MoTaZr<sub>2</sub>C<sub>4</sub> (P2/m) was studied in r2SCAN meta-GGA, where its unit-cell parameter a equals 5.567 angstrom, its b equals 3.209 angstrom, its unit-cell edge length c equals 5.594 angstrom, its crystallographic density D<sub>x</sub> equals 8.941 g/cc, its average nearest-neighbor distance equals 2.251 angstrom and its mean separation ⟨d⟩ between tantalum and its 6 closest neighbors equals 2.232 angstrom.

Within r2SCAN meta-GGA, Pd5CuIn2 (Pbam) is found to have a unit-cell parameter a of 5.551 angstrom, a b of 10.99 angstrom and a unit-cell edge length c of 4.103 angstrom.

Within r2SCAN meta-GGA, In<sub>Ga</sub> (8-fold site) in Ga<sub>9</sub>Ir<sub>2</sub>Y<sub>3</sub> (C2/m) (substitution level 1/18) is found to have a unit-cell parameter a of 13.10 angstrom, a b of 9.579 angstrom, a unit-cell edge length c of 4.224 angstrom, a ⟨d⟩ from the doped site to its 8 NNs of 2.787 angstrom and a volume change per atom of 1.730 %.

Within r2SCAN meta-GGA, Cu<sub>Ni</sub> in Sn<sub>2</sub>NiLa<sub>6</sub> (Fm-3m) (substitution level 1/4) is found to have a unit-cell parameter a of 10.39 angstrom, a ⟨d⟩ from the doped site to its 6 NNs of 2.727 angstrom and a volume change per atom of 0.299 %.

Se<sub>S</sub> in 1T-niobium disulfide (x_Se = 12.5%) was studied in r2SCAN+D3(BJ), where its unit-cell parameter a equals 3.383 angstrom, its unit-cell edge length c equals 5.944 angstrom, its ⟨d⟩ from the doped site to its 3 NNs equals 2.600 angstrom and its volume change per atom equals 2.001 %.

Cu<sub>Si</sub> in chalcopyrite magnesium silicon arsenide (substitution level 1/10) was studied in r2SCAN meta-GGA, where its unit-cell parameter a equals 5.941 angstrom, its unit-cell edge length c equals 10.59 angstrom, its ⟨d⟩ from the doped site to its 4 NNs equals 2.360 angstrom and its volume change per atom equals -0.157 %.

Mo<sub>3</sub>TaSe<sub>8</sub> (Pm) was studied in r2SCAN+rVV10, where its unit-cell parameter a equals 6.705 angstrom, its b equals 3.354 angstrom and its unit-cell edge length c equals 11.61 angstrom.

Within HSE06 hybrid DFT, P<sub>N</sub> in SnMg<sub>2</sub>SiN<sub>4</sub> (I-42m) (x_P = 25%) is found to have a unit-cell parameter a of 4.778 angstrom, a unit-cell edge length c of 9.934 angstrom, a mean distance between the dopant and the closest atom of 2.209 angstrom and a volume change per atom of 17.92 %.

P<sub>N</sub> (site 1 of 4) in Al<sub>2</sub>B<sub>5</sub>N<sub>7</sub> (C2) (x_P = 14.3%) was studied in HSE06 hybrid DFT, where its unit-cell parameter a equals 8.883 angstrom, its b equals 3.985 angstrom, its unit-cell edge length c equals 6.205 angstrom, its ⟨d⟩ from the doped site to its 4 NNs equals 1.887 angstrom and its volume change per atom equals 11.09 %.

Within r2SCAN meta-GGA, Cu<sub>Sn</sub> in LiNbO3-type zinc metastannate (R3c) (substitution level 1/8) is found to have a unit-cell parameter a of 5.240 angstrom, a unit-cell edge length c of 13.97 angstrom, a ⟨d⟩ from the doped site to its 6 NNs of 2.013 angstrom and a volume change per atom of -1.459 %.

Li substituting for Au in Ti4AuC2As (P-6m2) (1 in 4) was studied in r2SCAN meta-GGA, where its unit-cell parameter a equals 3.120 angstrom, its unit-cell edge length c equals 12.89 angstrom, its ⟨d⟩ from the doped site to its 12 NNs equals 3.011 angstrom and its volume change per atom equals 0.142 %.

Within r2SCAN meta-GGA, PtCoW<sub>2</sub> (I4/mmm) is found to have a unit-cell parameter a of 3.763 angstrom and a unit-cell edge length c of 7.976 angstrom.

CuScCaS<sub>2</sub>Te (Cmcm) was studied in r2SCAN meta-GGA, where its unit-cell parameter a equals 3.836 angstrom, its b equals 13.49 angstrom and its unit-cell edge length c equals 10.49 angstrom.

Within r2SCAN meta-GGA, Al<sub>21</sub>SiP<sub>11</sub>As<sub>9</sub> (P3) is found to have a unit-cell parameter a of 10.44 angstrom and a unit-cell edge length c of 9.631 angstrom.

Within r2SCAN+D3(BJ), Bi<sub>Te</sub> in SnTeS<sub>4</sub> (Pmn2<sub>1</sub>) (substitution level 1/4) is found to have a unit-cell parameter a of 3.722 angstrom, a b of 6.515 angstrom, a unit-cell edge length c of 11.87 angstrom, a ⟨d⟩ from the doped site to its 6 NNs of 2.735 angstrom and a volume change per atom of 0.353 %.

Ba substituting for Sr in SrRuCoAs2 (I-4m2) (1 in 5) was studied in r2SCAN meta-GGA, where its unit-cell parameter a equals 3.972 angstrom, its unit-cell edge length c equals 12.30 angstrom, its ⟨d⟩ from the doped site to its 16 NNs equals 3.500 angstrom and its volume change per atom equals 1.695 %.

Within r2SCAN meta-GGA, vanadium incorporated on the Cr sublattice in CrMoTa<sub>2</sub>N<sub>4</sub> (P-6m2) (substitution level 1/4) is found to have a unit-cell parameter a of 2.843 angstrom, a unit-cell edge length c of 11.33 angstrom, a ⟨d⟩ from the doped site to its 6 NNs of 2.068 angstrom and a volume change per atom of 0.236 %.

Within r2SCAN meta-GGA, SnGe<sub>10</sub>Si (P3m1) is found to have a unit-cell parameter a of 4.052 angstrom and a unit-cell edge length c of 19.88 angstrom.

I<sub>Te</sub> (site 2 of 4) in Mo<sub>3</sub>NbSe<sub>4</sub>Te<sub>4</sub> (P3m1) (x_I = 25%) was studied in r2SCAN+rVV10, where its unit-cell parameter a equals 3.453 angstrom, its unit-cell edge length c equals 27.36 angstrom, its ⟨d⟩ from the doped site to its 3 NNs equals 2.806 angstrom and its volume change per atom equals 0.468 %.

Within r2SCAN meta-GGA, Ag<sub>Ir</sub> (next to 8 Cu, 2 Ir and 2 Pt) in Cu<sub>4</sub>PtIr<sub>3</sub> (C2/m) (x_Ag = 8.33%) is found to have a unit-cell parameter a of 7.426 angstrom, a b of 7.515 angstrom, a unit-cell edge length c of 5.293 angstrom, a ⟨d⟩ from the doped site to its 12 NNs of 2.698 angstrom and a volume change per atom of 0.631 %.

Within r2SCAN meta-GGA, Ta<sub>Zn</sub> in wurtzite zinc selenide (P6<sub>3</sub>mc) (x_Ta = 12.5%) is found to have a unit-cell parameter a of 4.035 angstrom, a unit-cell edge length c of 6.594 angstrom, a ⟨d⟩ from the doped site to its 4 NNs of 2.572 angstrom and a volume change per atom of 2.316 %.

Within r2SCAN meta-GGA, Pd<sub>Rh</sub> in Rh<sub>6</sub>B<sub>2</sub>Sn<sub>3</sub>Bi<sub>2</sub> (P-62m) (substitution level 1/12) is found to have a unit-cell parameter a of 6.709 angstrom, a unit-cell edge length c of 5.657 angstrom, a ⟨d⟩ from the doped site to its 2 NNs of 2.246 angstrom and a volume change per atom of 0.704 %.

A (110) film of Sc3RuAg2 (about 9 Å thick (on the ordered crystal's own axes)) was studied in GGA-PBEsol, where its unit-cell parameter a equals 4.587 angstrom, its b equals 10.34 angstrom, its average nearest-neighbor distance equals 2.754 angstrom and its separation of the outermost nuclei along the surface normal equals 7.017 angstrom.

InAl2AsSb2 (P1) was studied in r2SCAN meta-GGA, where its unit-cell parameter a equals 4.333 angstrom, its b equals 7.521 angstrom and its unit-cell edge length c equals 11.49 angstrom.

Within r2SCAN+D3(BJ), Sn<sub>Bi</sub> in Bi<sub>2</sub>SrS<sub>4</sub> (R-3m) (substitution level 1/8) is found to have a unit-cell parameter a of 4.079 angstrom, a unit-cell edge length c of 38.29 angstrom, a ⟨d⟩ from the doped site to its 6 NNs of 2.829 angstrom and a volume change per atom of -0.738 %.

Cd<sub>Sn</sub> in Ruddlesden-Popper barium orthostannate (I4/mmm) (substitution level 1/5) was studied in r2SCAN meta-GGA, where its unit-cell parameter a equals 4.178 angstrom, its unit-cell edge length c equals 13.32 angstrom, its ⟨d⟩ from the doped site to its 6 NNs equals 2.174 angstrom and its volume change per atom equals 0.975 %.

Within r2SCAN meta-GGA, Sb<sub>Ru</sub> in hcp ruthenium (substitution level 1/36) is found to have a unit-cell parameter a of 2.716 angstrom, a unit-cell edge length c of 4.293 angstrom, a ⟨d⟩ from the doped site to its 12 NNs of 2.752 angstrom and a volume change per atom of 1.245 %.

iron(II) selenate (Pmn2<sub>1</sub>) was studied in HSE06 hybrid DFT (remark: not the ground state), where its unit-cell parameter a equals 6.113 angstrom, its b equals 4.988 angstrom, its unit-cell edge length c equals 4.853 angstrom, its crystallographic density D<sub>x</sub> equals 4.461 g/cc, its average nearest-neighbor distance equals 1.708 angstrom and its shortest interatomic distance equals 1.613 angstrom.

Hf<sub>Ni</sub> in nickel aluminate (I4<sub>1</sub>/amd) (substitution level 1/4) was studied in GGA-PBEsol, where its unit-cell parameter a equals 5.805 angstrom, its unit-cell edge length c equals 8.052 angstrom, its ⟨d⟩ from the doped site to its 4 NNs equals 1.956 angstrom and its volume change per atom equals 3.304 %.

monoclinic zinc diarsenide was studied in r2SCAN meta-GGA, where its unit-cell parameter a equals 9.273 angstrom, its b equals 7.690 angstrom and its unit-cell edge length c equals 8.015 angstrom. As measured, it has a = 9.287, b = 7.691, c = 8.01 Å (X-ray diffraction, on the paper's own axes).

Within r2SCAN meta-GGA, Nb<sub>Ta</sub> (next to 13 Ta and 1 Te) in a sheet of Ta<sub>5</sub>Te<sub>2</sub> (substitution level 1/20) is found to have a unit-cell parameter a of 3.460 angstrom, a separation of the outermost nuclei along the surface normal of 9.211 angstrom, a ⟨d⟩ from the doped site to its 14 NNs of 3.080 angstrom and a change in the in-plane area per atom of 0.078 %.

S<sub>F</sub> (site 1 of 3) in Au<sub>2</sub>MgF<sub>8</sub> (C2/m) (substitution level 1/24) was studied in HSE06+D3, where its unit-cell parameter a equals 9.072 angstrom, its b equals 6.493 angstrom, its unit-cell edge length c equals 5.620 angstrom, its ⟨d⟩ from the doped site to its 2 NNs equals 2.375 angstrom and its volume change per atom equals 4.717 %.